DFT results

Formula & Symmetry & experiment & Method & Result \\
\hline
chromium dihydride & Pnnm, No. 58 & - & DFT-r2SCAN & theoretical energy gap 0.00 eV \\
GdMnGe & Pnma, No. 62 & volume = 20.21 Å³/atom (diffraction) & DFT-r2SCAN & average volume per atom 20.5 A^3/atom \\
vanadium(II) fluoride & P-3m1, No. 164 & - & r2SCAN+rVV10 & site magnetic moment (max.) 2.25 μ_B; magnetization 0.00 T; energy of the lowest non-ferromagnetic order relative to the ferromagnetic state -16.2 meV per magnetic atom \\
TiVAlB$_6$ & R3m, No. 160 & - & DFT-PBE & enthalpy of formation -0.62 eV atom⁻¹ \\